First-principles data

Q: What does PBEsol give for the (010) BiNaS2 surface (Fdd2, No. 43) (film thickness 8.7 Å)?
A: The ionisation energy is 4.82 eV.

Q: What does MACE-MPA-0 (machine-learned potential) give for neutral P on the In site (P_{In}) (site 4 of 4) in AlIn4P4As (Cm, No. 8) (30-atom supercell, elemental reference states)?
A: The defect formation enthalpy ΔH_f is 1.60 eV.

As measured, CaGe (Cmcm) has a = 4.57, b = 10.832, c = 3.998 Å (single crystal, 200 K, single-crystal X-ray diffraction, on the paper's own axes).
Q: What does LDA give for CaGe (Cmcm, No. 63)?
A: The lattice parameter a is 4.427 Å, the lattice constant b is 10.59 Å, the lattice constant c is 3.931 Å, the density is 4.062 g/cm^3, the mean nearest-neighbour distance is 2.787 Å and the min. internuclear distance is 2.543 Å.

Q: What does r2SCAN+SOC give for a neutral Ta monovacancy (V_{Ta}) in WC-type TaC (simulation box of 36 atoms)?
A: The density of states within about 0.4 eV of the Fermi energy is 0.525 states/eV per atom.